First-principles data

HSEsol predicts that CrCsP<sub>2</sub>Se<sub>7</sub> (space group C2) (1.5 GPa) has a net spin moment of 0.27 μB/atom.

Measurements on unstrained MgO6PtSr3 (K4CdCl6 type, R-3c) find a = 9.648, c = 11.117 Å (powder, X-ray Rietveld refinement). GGA-PBE gives MgO<sub>6</sub>PtSr<sub>3</sub> (space group R-3c) (uniaxially strained by -2.4% along [1-100]) an a-axis lattice constant of 9.576 Å, a c of 11.28 Å, a mass per unit volume of 6.329 g/cm^3, a mean NN distance of 2.176 Å, a d<sub>min</sub>(Sr–first shell) of 2.457 Å and a d<sub>max</sub> from Sr to its first coordination shell of 2.760 Å.

r²SCAN gives NbO<sub>6</sub>Sr<sub>2</sub>Ti (space group I4/m) (+2% uniaxial deformation along [100], cell otherwise fixed) a mean NN distance of 2.142 Å, a d<sub>min</sub>(Sr–first shell) of 2.733 Å and a d<sub>max</sub> from Sr to its first coordination shell of 2.924 Å.

r²SCAN gives boron nitride (space group F-43m) a m<sub>e</sub>* of 0.38 m_e.

MACE-MPA-0 (machine-learned potential) gives Co3Ag3Al2 (space group Fmmm) a volume per atom of 14.3 A^3/atom.

GGA-PBEsol predicts that SiGe (space group R3m) (+0.8% biaxial strain in the (0001) plane) has a volume per atom of 21.7 A^3/atom.

GGA-PBE gives Cd<sub>2</sub>S<sub>3</sub>Se<sub>2</sub>Zn<sub>3</sub> (space group R3m) a computed bandgap of 0.87 eV.

rSCAN gives aluminium (space group I-43d) (remark: doubtful) a density of electronic states g(E) within roughly 0.2 eV on either side of the Fermi level of 0.372 states/eV per atom.

r²SCAN predicts that AuTe2I (space group Pmma) (+2.4% biaxial strain in the (001) plane) has an E<sub>strain</sub> of 7.149 meV per atom and a mean in-plane normal stress in the tension-positive convention of 1.453 GPa.

GGA-PBE gives BiHf<sub>2</sub>KO<sub>6</sub> (space group Amm2) an a-axis lattice constant of 8.303 Å, a unit-cell parameter b of 5.812 Å, a c of 5.969 Å, a mass per unit volume of 8.083 g/cm^3, a mean NN distance of 2.146 Å and a d<sub>min</sub>(Bi–first shell) of 2.182 Å.

As measured, InAs0.50Sb0.50 (alloy, zinc blende, F-43m) has a band gap of 0.11 eV (film, 5 K, magneto-infrared transmission). PBE+D3(BJ) predicts that AsIn<sub>2</sub>Sb (space group P4mm) has a computed bandgap of 0.00 eV.

r²SCAN gives Cd<sub>2</sub>SeTe (space group P3m1) ((11-20)-plane biaxial strain: -0.5%) a computed lowest direct bandgap of 0.751 eV.

LDA gives GaAlBAs3 (space group P63mc) (remark: doubtful: it includes the strain energy of another functional's geometry) an E<sub>form</sub> of 0.16 eV atom⁻¹.

PET-OMat-S (machine-learned potential) predicts that MnO<sub>6</sub>Sr<sub>2</sub>Zr (space group P4/mmm) (remark: not the ground state) has a volume per atom of 13.0 A^3/atom.

GGA-PBE predicts that a two-dimensional structure of tungsten(IV) telluride has a valence band maximum below the vacuum level of 4.69 eV.

PET-OMat-S (machine-learned potential) predicts that GeNi<sub>2</sub>Pd<sub>2</sub>Si<sub>3</sub> (space group Pm) has a volume per atom of 14.0 A^3/atom.

LDA gives D022 TiAl3 (space group I4/mmm) (+1.5% biaxial strain in the (001) plane) a density of electronic states g(E) within roughly 0.2 eV on either side of the Fermi level of 0.491 states/eV per atom and a mean Fermi speed of 4.193 10⁵ m/s.

GGA-PBE predicts that dicobalt germanide (space group Pnma) has a d<sub>max</sub> from Co to its first coordination shell of 2.755 Å.

revPBE+D3(BJ) gives hcp Cd (space group P63/mmc) (-4.5% biaxial strain in the (10-10) plane) a density of electronic states g(E) within roughly 0.2 eV on either side of the Fermi level of 0.307 states/eV per atom.

In the lab, Mg2SiO4 (Fd-3m) shows a volume of 9.36 Å³/atom (diffraction). rigid-ion Morse (force field) gives spinel dimagnesium silicate a volume per atom of 9.7 A^3/atom.

GGA-PBE predicts that Hf<sub>3</sub>S<sub>8</sub>Zr (space group P-4m2) has a volume per atom of 20.5 A^3/atom.

r2SCAN+rVV10 gives Li<sub>2</sub>O<sub>6</sub>SbTa (space group P4/m) a computed bandgap of 2.14 eV.

vdW-DF-cx predicts that yttrium nickel borocarbide (space group I4/mmm) ((001)-plane biaxial strain: +1%) has a volume per atom of 10.8 A^3/atom.

In experiments on unstrained AlN (P63mc), the volume is 10.43 Å³/atom (diffraction). GGA-PBE predicts that aluminium nitride (space group F-43m) ((111)-plane biaxial strain: +2.25%) has a volume per atom of 11.1 A^3/atom.